Relaxed structures from a DFT study of Sc on Y's site in Y3Al5O12 (Ia-3d)

They can include metastable forms and reference structures, such as a clean host or a free molecule. Learned potentials proposed many of the starting structures, and made any amorphous part.

A periodic cell (Al20O48ScY11, charge -2), relaxed in HSE06:
80
Lattice="6.0052 6.0052 -6.0052 6.0052 6.0052 6.0052 6.0052 -6.0052 -6.0052" pbc="T T T"
O 11.696 0.586 -10.208
Al 10.539 0.024 -9.024
O 13.224 2.484 -8.627
O 9.377 1.223 -8.429
Al 12.012 3.019 -7.502
O 8.412 3.354 -7.224
O 7.808 -0.352 -6.622
O 6.617 -4.215 -6.388
O 11.388 1.811 -6.369
O 12.623 4.219 -6.356
Al 9.013 -1.496 -6.012
Al 12.017 0.019 -6.012
Y 9.017 1.503 -6.016
Al 9.024 4.499 -6.024
Y 15.029 4.51 -6.008
Al 6.048 5.999 -5.976
O 6.605 1.784 -5.665
O 7.812 5.625 -5.488
O 10.219 -0.357 -5.39
O 13.82 6.368 -5.402
O 8.413 -2.622 -4.794
O 14.431 2.66 -4.788
O 9.646 3.366 -4.815
Y 6.011 -3.037 -4.497
Al 6.015 2.998 -4.523
Y 12.018 3.011 -4.507
O 6.386 -0.589 -4.228
O 12.383 0.638 -4.213
O 11.658 5.425 -4.227
O 8.653 1.21 -3.644
O 15.395 4.811 -3.61
O 9.337 7.203 -3.591
O 7.264 3.611 -3.465
O 4.812 2.419 -3.384
O 13.22 8.404 -3.367
Y 4.514 0.02 -3.024
Al 7.519 0.004 -3.011
Y 10.517 0.005 -3.008
Al 3.034 3.014 -2.991
Al 9.018 3.008 -3.023
Al 10.496 6.021 -3.029
Y 13.52 6.012 -3.009
Al 8.982 8.978 -2.998
Sc 7.515 5.796 -2.793
O 13.227 3.618 -2.653
O 4.791 -2.395 -2.633
O 10.817 2.387 -2.648
O 8.668 -1.19 -2.396
O 2.641 1.223 -2.415
O 9.435 4.767 -2.433
O 6.389 0.569 -1.798
O 5.593 5.434 -1.766
O 11.644 6.611 -1.809
Al 12.023 3.008 -1.509
Y 6.131 3.131 -1.507
Y 12.012 9.008 -1.509
O 8.439 2.543 -1.26
O 3.577 3.378 -1.215
O 9.624 8.656 -1.206
O 4.235 -0.369 -0.61
O 10.252 0.354 -0.586
O 7.766 6.466 -0.61
O 11.452 4.216 -0.378
Y 8.899 4.508 -0.13
Al 6.016 0.024 -0.019
Y 3.014 1.494 0.034
Al 9.037 1.491 0
Al 11.996 5.992 -0.013
Al 9.015 7.524 0.003
O 11.411 10.212 0.349
O 5.419 1.797 0.371
O 6.591 4.26 0.457
O 10.218 6.384 0.583
O 9.61 2.629 1.204
Al 5.993 3.001 1.51
O 8.642 4.8 2.432
O 4.779 3.587 2.648
Al 9.014 3.02 2.977
Al 7.512 6.012 2.998
O 6.363 5.397 4.191

A periodic cell (Al20O48ScY11, charge +1, net moment 1 μB), relaxed in HSE06:
80
Lattice="6.0052 6.0052 -6.0052 6.0052 6.0052 6.0052 6.0052 -6.0052 -6.0052" pbc="T T T"
O 11.82 0.534 -10.163
Al 10.57 -0.023 -9.012
Al 9.035 2.968 -9.023
Al 15.002 2.995 -9.007
O 13.226 2.345 -8.593
O 9.419 1.183 -8.431
Al 12.005 2.989 -7.481
O 8.446 3.298 -7.252
O 7.794 -0.358 -6.609
O 6.578 -4.214 -6.357
O 12.608 4.213 -6.361
O 11.4 1.79 -6.328
Al 9.107 4.434 -6.109
Al 8.999 -1.498 -5.995
Al 11.998 -0.004 -5.963
Y 9.004 1.481 -5.992
Y 14.993 4.492 -6.011
Al 17.927 6.023 -5.969
O 7.73 5.539 -5.756
O 6.603 1.8 -5.635
O 10.215 -0.372 -5.378
O 13.797 6.365 -5.398
O 8.4 -2.645 -4.787
O 14.409 2.639 -4.79
O 9.603 3.398 -4.794
Y 6.036 -3.002 -4.49
Al 6.002 3.036 -4.508
Y 12.012 3.024 -4.483
O 6.383 -0.604 -4.216
O 12.37 0.586 -4.171
O 11.623 5.402 -4.207
O 8.649 1.223 -3.6
O 15.41 4.793 -3.61
O 9.229 7.131 -3.648
O 4.809 2.41 -3.361
O 7.214 3.669 -3.392
O 13.232 8.391 -3.373
Y 4.53 0.014 -3.016
Al 7.508 0.007 -3.002
Y 10.486 0.031 -2.996
Al 3.019 3.015 -3.005
Al 8.972 3.052 -3.007
Al 10.458 6 -3.015
Y 13.521 6.004 -3.003
Sc 7.504 6.132 -2.711
O 4.817 -2.407 -2.634
O 10.777 2.443 -2.631
O 13.23 3.608 -2.627
O 8.643 -1.213 -2.404
O 2.659 1.224 -2.396
O 9.264 4.861 -2.364
O 6.382 0.614 -1.788
O 5.711 5.436 -1.77
O 11.615 6.609 -1.806
Y 6.03 3.016 -1.507
Al 12.005 3.017 -1.492
Y 12.006 8.96 -1.499
O 8.39 2.649 -1.208
O 3.615 3.382 -1.203
O 9.603 8.621 -1.229
O 4.233 -0.35 -0.616
O 10.209 0.371 -0.598
O 7.789 6.392 -0.601
O 11.402 4.224 -0.355
Al 6.01 0.009 0.005
Y 3.01 1.527 -0.037
Al 8.985 1.506 -0.002
Y 9.018 4.498 0.02
Al 12.005 6.007 -0.001
Al 9.022 7.514 0.013
O 11.361 10.219 0.342
O 5.388 1.797 0.37
O 6.616 4.222 0.382
O 10.217 6.371 0.614
O 9.64 2.614 1.206
Al 6.011 3 1.505
O 8.666 4.788 2.405
O 4.793 3.585 2.653
Al 7.549 6.012 3.001
O 6.453 5.399 4.274

A periodic cell (Al20O48ScY11, charge +1, net moment 1 μB), relaxed in DD-RSH-CAM:
80
Lattice="6.0052 6.0052 -6.0052 6.0052 6.0052 6.0052 6.0052 -6.0052 -6.0052" pbc="T T T"
O 11.83 0.513 -10.175
Al 10.574 -0.021 -9.022
Al 9.035 2.972 -9.022
Al 15.004 3 -9.007
O 13.224 2.358 -8.592
O 9.418 1.183 -8.455
Al 12.005 2.992 -7.482
O 8.473 3.31 -7.246
O 7.796 -0.355 -6.597
O 6.575 -4.221 -6.354
O 12.593 4.211 -6.356
O 11.41 1.795 -6.334
Al 9.155 4.415 -6.104
Al 8.998 -1.495 -5.997
Al 11.996 -0.001 -5.965
Y 8.998 1.479 -5.986
Y 14.994 4.496 -6.008
O 7.755 5.522 -5.721
O 6.586 1.803 -5.65
O 10.211 -0.368 -5.397
O 13.794 6.365 -5.408
O 8.409 -2.643 -4.791
O 14.427 2.644 -4.79
O 9.605 3.387 -4.791
Y 6.036 -3.001 -4.493
Al 5.998 3.024 -4.509
Y 12.016 3.011 -4.48
O 6.38 -0.586 -4.217
O 12.371 0.581 -4.185
O 11.62 5.416 -4.207
O 8.654 1.216 -3.59
O 15.409 4.793 -3.592
O 9.228 7.132 -3.633
O 4.802 2.417 -3.36
O 7.214 3.619 -3.393
O 13.229 8.411 -3.367
Y 4.523 0.018 -3.023
Al 7.509 0.008 -3.003
Y 10.503 0.018 -2.995
Al 3.016 3.013 -3.002
Al 8.972 3.043 -3.001
Al 10.456 5.997 -3.014
Y 13.519 6.007 -3.003
Sc 7.505 6.17 -2.681
O 4.821 -2.417 -2.636
O 10.781 2.456 -2.628
O 13.228 3.592 -2.626
O 8.644 -1.213 -2.419
O 2.651 1.217 -2.397
O 9.255 4.864 -2.378
O 6.38 0.596 -1.792
O 5.717 5.457 -1.777
O 11.614 6.593 -1.81
Y 6.04 3.015 -1.514
Al 12.007 3.009 -1.49
Y 12 8.98 -1.505
O 8.399 2.649 -1.201
O 3.603 3.382 -1.198
O 9.589 8.627 -1.225
O 4.232 -0.344 -0.602
O 10.195 0.373 -0.574
O 7.795 6.4 -0.59
O 11.419 4.216 -0.352
Al 6.015 0.009 0.003
Al 11.908 0.013 0.006
Y 3.035 1.545 -0.034
Al 8.981 1.509 0.005
Y 9.013 4.498 0.02
Al 12.002 6.007 -0.006
Al 9.026 7.518 0.016
O 11.377 10.216 0.346
O 5.406 1.798 0.363
O 6.599 4.222 0.376
O 10.214 6.368 0.599
O 9.621 2.625 1.206
Al 6.013 3 1.502
O 8.662 4.795 2.424
O 4.786 3.557 2.641
Al 7.526 6.006 3.014
O 6.399 5.422 4.248
